Simulation summary

We ran GGA-PBE on a two-dimensional structure of MoWS₂Se₂ (biaxial in-plane strain ε = +1.6%) and found that its E_strain is 7.188 meV per atom and its avg. in-plane σ_2D (tension > 0) is 2.281 N/m. We ran WC on HfTi₂VO₈ (hafnium titanium vanadium oxide) (space group P2) (under biaxial strain of -0.8% in the (010) plane) and found that its largest local magnetic moment (spin contribution) is 0.903 Bohr magnetons. We ran GGA-PBEsol on K₂WO₄ (potassium tungsten oxide) (space group C2/m) and found that its shortest bond length from O to its first coordination sphere is 1.784 angstrom and its longest center-to-vertex distance in the O coordination polyhedron is 1.786 angstrom. When CoTi₃CGe₂ (space group Fd-3m) is calculated with GGA-PBE, the largest local magnetic moment (spin contribution) is 0.000 Bohr magnetons. Experimentally, AlGa2N3 (alloy, P63mc) has a band gap of 4.09 eV (film, photoluminescence peak). We ran GW (G₀W₀@PBE) on AlGa₂N₃ (aluminum gallium nitride) (space group P-3m1) and found that its computed bandgap energy is 2.41 eV. Measurements on GeBi4Te7 (P-3m1) find a formation enthalpy of -231.7 kJ/mol (298 K, EMF). When GeBi4Te7 (space group P-3m1) is calculated with MACE-MPA-0 (machine-learned potential) (remark: doubtful: it includes the strain energy of another functional's geometry), the formation enthalpy is -0.25 eV/atom. When a two-dimensional structure of MnTe (manganese telluride) is calculated with GGA-PBEsol, the work function is 4.19 eV. We ran HSE06@PBE on Mg₄CBr₄ (space group I4/mmm) and found that its computed bandgap energy is 1.78 eV. When SnPt₂S₆ (tin platinum sulfide) (space group P-31m) is calculated with GW (G₀W₀@PBE), the computed E_g (direct) is 1.717 eV. When intermetallic LiCa₂Mg (space group Fm-3m) (under biaxial strain of -0.5% in the (001) plane) is calculated with GGA-PBEsol, the DOS near E_F (about ±0.2 eV) is 1.099 states/eV per atom and the ⟨v_F⟩ is 4.362 10⁵ m/s. We ran SCAN on CdCoO₂ (cadmium cobalt oxide) (space group Pmmm) and found that its total magnetic moment per atom is 0.00 μB per atom. We ran r²SCAN on GeSi₃ (space group P2/m) (under biaxial strain of +1.6% in the (001) plane) and found that its lowest optical-branch frequency at the BZ center (negative for an imaginary mode) is 87.02 cm⁻¹. When Hf₄Co₇Ge₆ (hafnium cobalt germanide) (space group Im-3m) (under biaxial strain of -1.5% in the (001) plane) is calculated with PET-MAD-S 1.6 (machine-learned potential), the E_strain is 6.683 meV per atom and the mean in-plane stress (negative in compression) is -5.239 GPa. When CuAu-I ordered GaInAs₂ is calculated with MACE-MPA-0 (machine-learned potential), the cell volume per atom is 26.8 Å3/atom. We ran GLLB-SC on a sheet of AlCl3 (+2% biaxial strain in its plane) and found that its computed bandgap energy is 9.25 eV. When WP2 (space group C2/m) (+2% uniaxial strain along [001]) is calculated with optB88-vdW, the DOS near E_F (about ±0.2 eV) is 0.246 states/eV per atom. We ran LDA on Pb₂Ni₂Te₅ (lead nickel telluride) (space group P-3m1) and found that its DOS near E_F (about ±0.2 eV) is 0.603 states/eV per atom. When PdNi2 (space group P63/mmc) (at 5 GPa) is calculated with PET-OMat-S (machine-learned potential), the cell volume per atom is 12.3 Å3/atom. We ran MACE-MPA-0 (machine-learned potential) on As₂AlNP₂ (space group P3m1) (remark: doubtful: it relaxed to a cell whose proportions differ from the given one's by over 8%) and found that its C44 is 4.34 GPa. We ran PET-OMat-S (machine-learned potential) on HfVTiN₃ (hafnium vanadium titanium nitride) (space group P3m1) and found that its formation enthalpy is -1.52 eV/atom. We ran MACE-MPA-0+D3(BJ) (machine-learned potential) on In₂PSb (space group P-4m2) and found that its formation enthalpy is -0.08 eV/atom. When InAl₃O₆ (indium aluminum oxide) (space group Pm) is calculated with GW (G₀W₀@PBEsol), the computed bandgap energy is 3.74 eV. We ran HSE06@PBE on MoSeTe (space group P-6m2) (under biaxial strain of +2.4% in the (0001) plane) and found that its computed bandgap energy is 0.74 eV. We ran PBE+D3(BJ) on WVS₄ (tungsten vanadium sulfide) (space group P-3m1) (under biaxial strain of +1% in the (0001) plane) and found that its strain along the (0001) plane normal is -0.368 %. When BiAlO3 (space group R3) is calculated with GGA-PBE, the electron effective mass m* is 1.40 m0. We ran GGA-PBEsol on a two-dimensional structure of BN and found that its conduction band minimum below the vacuum level is 1.24 eV. We ran HSE06@PBE on Sn₃S₅Se (space group P3m1) and found that its computed bandgap energy is 1.46 eV. We ran r²SCAN+rVV10 on Al₂InBN₄ (space group P3m1) and found that its DOS near E_F (about ±0.2 eV) is 0.117 states/eV per atom. We ran GGA-PBEsol on SnSi₂Ge₃ (space group I-4m2) and found that its length of lattice vector a is 4.044 angstrom, its lattice constant c is 17.20 angstrom, its mass per unit volume is 4.637 g/cc, its average nearest-neighbor distance ⟨d_NN⟩ is 2.450 angstrom, its shortest bond length from Ge to its first coordination sphere is 2.420 angstrom and its longest center-to-vertex distance in the Ge coordination polyhedron is 2.591 angstrom. We ran GGA-PBE on SnGeP₂ (space group I-42d) and found that its cell volume per atom is 23.9 Å3/atom. When Li₇NbO₆ (lithium niobium oxide) (space group R3) is calculated with PET-OMat-S (machine-learned potential), the cell volume per atom is 9.5 Å3/atom. When ZrTi₉Ge₆ (zirconium titanium germanide) (space group Amm2) (+1.6% (010) biaxial strain, out-of-plane dimension fixed) is calculated with GGA-PBEsol, the computed bandgap energy is 0.00 eV.